formula  symmetry  functional  bulk modulus B0 [GPa]  measured
InTe  R3m  PBE+D3(BJ)  24  InTe (I4/mcm): bulk modulus 28.7 GPa (high-pressure diffraction)
cubic Se  Pm3̄m  PET-OMAD-S (machine-learned potential)  76  Se (phase not stated): bulk modulus 9.1 GPa (298 K, isothermal)